{"compound": "rhombohedral LaGaO3", "space_group": "R-3c", "system": "+1.8% shear strain between [0001] and [1-100]", "measured": "unstrained LaGaO3 (Pnma): band gap 4.4 eV", "method": "r²SCAN", "theoretical E_gap [eV]": 4.30}
{"compound": "Co2Ni2GaSb", "space_group": "P-6m2, hexagonal", "system": "on the lattice of Co2Au2GaSb", "method": "r²SCAN", "magnetic moment per atom [μB/atom]": 0.52}
{"compound": "K2NiF4-type Ca2GeO4", "space_group": "I4/mmm", "measured": "Ca2GeO4 (Pnma): volume 14.46 Å³/atom (295 K, diffraction)", "method": "r²SCAN", "V/N [Å³ per atom]": 11.7}
{"compound": "LiZn2GaS4", "space_group": "I-42m, tetragonal", "method": "r²SCAN", "hole effective mass (harmonic mean over directions) [m_e]": 0.603}
{"compound": "As2TeSeBr2", "space_group": "P1", "method": "r2SCANh", "theoretical E_gap [eV]": 1.04}
{"compound": "TlZnSbBr6", "space_group": "P312, trigonal", "system": "on the lattice of TlCdSbBr6", "method": "PBEsol", "bulk modulus K [GPa]": 14}
{"compound": "C5H5Cl3Ti", "space_group": "P21/m", "system": "at 1.5 GPa", "measured": "C5H5Cl3Ti (P21/m) at ambient pressure: volume 14.71 Å³/atom (296 K, diffraction)", "method": "r2SCAN+D3(BJ)", "V/N [Å³ per atom]": 12.8}
{"compound": "ordered AgBr0.5I0.5", "space_group": "P4/mmm, tetragonal", "method": "PBEsol", "V/N [Å³ per atom]": 25.0}